SnBi5 (space group P-62m)
functional: r2SCAN
remark: doubtful
DOS within ~0.2 eV of EF: 0.554 states/eV per atom

molybdenum mononitride (space group P6_3/mmc), in the NbN lattice
functional: PBE
DOS within ~0.2 eV of EF: 0.919 states/eV per atom
⟨vF⟩: 3.348 10⁵ m/s
polycrystalline shear modulus in the Voigt-Reuss-Hill approximation: 81.13 GPa
Hill Young's modulus EH: 220.5 GPa
C11: 409.7 GPa
C12: 205.3 GPa
measured: unstrained MoN (P63mc): shear modulus 190 GPa (ultrasonic sound velocities)

CoNiAl2 (space group Fm-3m)
functional: PBE
unit-cell parameter a: 5.758 Å
theoretical density: 5.971 g/cc
average nearest-neighbor distance: 2.493 Å

In2AlSbAs2 (space group P3m1), ε_biax = +0.8% in the (0001) plane
functional: PBE0
calculated energy band gap: 0.0 eV

LaCu2 (space group P6/mmm)
functional: LDA
atomic volume: 19 A^3/atom
measured: volume 20.81 Å³/atom (diffraction)

PtPdSnSi (space group Pmc21), -1.5% biaxial strain in the (010) plane
functional: PBEsol
DOS within ~0.2 eV of EF: 0.261 states/eV per atom
total energy per atom referenced to zero strain: 4.659 meV per atom
avg. in-plane stress (+ = tension): -2.854 GPa

BaCoFeAs2 (space group I-4m2), +2% (001) biaxial strain, out-of-plane dimension fixed
functional: PBE
DOS within ~0.2 eV of EF: 0.620 states/eV per atom
total energy per atom referenced to zero strain: 8.946 meV per atom
avg. in-plane stress (+ = tension): 3.629 GPa

ZB gallium arsenide, ε_biax = -2% in the (110) plane
functional: GLLB-SC
calculated energy band gap: 1.1 eV
measured: unstrained GaAs (zincblende, F-43m): band gap 1.4 eV

YScTa2O8 (space group P2), ε_biax = +0.75% in the (010) plane
functional: r2SCAN
unit-cell parameter a: 5.011 Å
b-axis lattice constant: 5.644 Å
cell parameter along the c axis: 5.240 Å
theoretical density: 7.000 g/cc
average nearest-neighbor distance: 1.973 Å
smallest first-neighbour distance of oxygen: 1.891 Å

titanium orthosilicate (space group F-43m)
functional: SevenNet-0+D3(BJ) (machine-learned potential)
atomic volume: 21 A^3/atom

Ge2HfN4 (space group Pm), ε_biax = +4.5% in the (010) plane
functional: PET-OMAD-S (machine-learned potential)
atomic volume: 15 A^3/atom

SnPtS4 (space group P-3m1), -1% biaxial strain in the (0001) plane
functional: PBE+D3(BJ)
out-of-plane strain ε⊥ for the (0001) orientation: 1.465 %

HfTlAlP2 (space group P-4m2), in the HfTlAlAs2 lattice
functional: PBE
remark: doubtful: the k-mesh, or the interpolation on it, may be too coarse
DOS within ~0.2 eV of EF: 0.711 states/eV per atom

NaBiO3 (space group C2/m)
functional: SevenNet-0 (machine-learned potential)
polycrystalline shear modulus in the Voigt-Reuss-Hill approximation: 24.17 GPa
Hill Young's modulus EH: 62.83 GPa
energy relative to the R-3c phase: -54.17 meV per atom
ν_VRH: 0.300
aggregate compressional wave velocity VP: 3.788 km s⁻¹
speed of sound (shear waves, polycrystal): 2.026 km s⁻¹

ordered Ge0.125Si0.875 (space group P3m1)
functional: PBEsol
wavenumber of the lowest-lying optical phonon at the Brillouin zone centre (negative if imaginary): 70.95 cm^-1

zinc blende mercury selenide, ε_biax = +2.4% in the (111) plane
functional: r2SCAN
total energy per atom referenced to zero strain: 8.447 meV per atom
avg. in-plane stress (+ = tension): 1.905 GPa

CaCoNiP2 (space group I-4m2), uniaxially strained by +1.2% along [001]
functional: PBEsol
magnetization M: 0.2 μB/atom

Au3CuSn4 (space group C2/m), -3% (001) biaxial strain, out-of-plane dimension fixed
functional: PET-OMAD-S (machine-learned potential)
total energy per atom referenced to zero strain: 24.94 meV per atom
avg. in-plane stress (+ = tension): -6.757 GPa

Hg2ZnS2Se (space group P3m1), uniaxially strained by -3% along [1-100]
functional: PET-OMat-S (machine-learned potential)
atomic volume: 26 A^3/atom

MnAlPb (space group P4/nmm), in the MnAlGe lattice
functional: PBE
calculated energy band gap: 0.0 eV

Co2ZnSn (space group P4/mmm), AFM, alternating (110) planes
functional: PBEsol
magnetization M: 0.0 μB/atom

NiCoSeTe, nanosheet
functional: LDA
remark: doubtful: it relaxed to a cell whose proportions differ from the given one's by over 8%
enthalpy of formation: 0.0 eV/atom

ordered Si1.5Ge0.5C (space group Pmm2), ε_biax = +1.6% in the (010) plane
functional: PBEsol
remark: doubtful: the k-mesh, or the interpolation on it, may be too coarse
atomic volume: 13 A^3/atom

aluminum (space group Fm-3m)
functional: EAM (force field)
polycrystalline shear modulus in the Voigt-Reuss-Hill approximation: 25.65 GPa
Hill Young's modulus EH: 69.05 GPa
C11: 104.6 GPa
C12: 59.94 GPa
C44: 28.14 GPa
measured: shear modulus 26 GPa (fcc), Young's modulus 70 GPa (fcc), C11 106.43 GPa (fcc, single crystal, 300 K, adiabatic), C12 60.41 GPa (single crystal, 298 K), C44 28 GPa (single crystal, 300 K)

Na2FCl (space group R-3m)
functional: r2SCAN
orientationally averaged electronic relative permittivity εr,∞: 2.190

Sr4AgCuO8 (space group C2/m), ε_biax = -1.5% in the (001) plane
functional: vdW-DF-C09
remark: doubtful
DOS within ~0.4 eV of EF: 0.356 states/eV per atom

Ga6P5As (space group P3m1), +2% biaxial strain in the (0001) plane, other dimensions held
functional: HSE06@PBE
calculated lowest direct bandgap: 1.394 eV

ordered In0.25Ga0.75Se (space group P3m1), ε_biax = -1.5% in the (0001) plane
functional: HSE06@PBE
calculated lowest direct bandgap: 1.593 eV

monoclinic gallium oxide
functional: MACE-MPA-0+D3(BJ) (machine-learned potential)
atomic volume: 11 A^3/atom
measured: volume 10.44 Å³/atom (273 K, diffraction)

WMoS2Se2 (space group P-6m2), +3.6% biaxial strain in the (0001) plane, other dimensions held
functional: GFN1-xTB (tight binding)
remark: doubtful: it relaxed to a cell whose proportions differ from the given one's by over 8%
total energy per atom referenced to zero strain: 27.16 meV per atom
avg. in-plane stress (+ = tension): 6.195 GPa

Sr2TiCrTe6 (space group P-3m1)
functional: MACE-MPA-0 (machine-learned potential)
wavenumber of the lowest-lying optical phonon at the Brillouin zone centre (negative if imaginary): -42.63 cm^-1

α-aluminum fluoride, in the GaF3 lattice
functional: optB88-vdW
calculated lowest direct bandgap: 7.431 eV
measured: unstrained AlF3 (R-3c): band gap 11.0 eV (approximate value)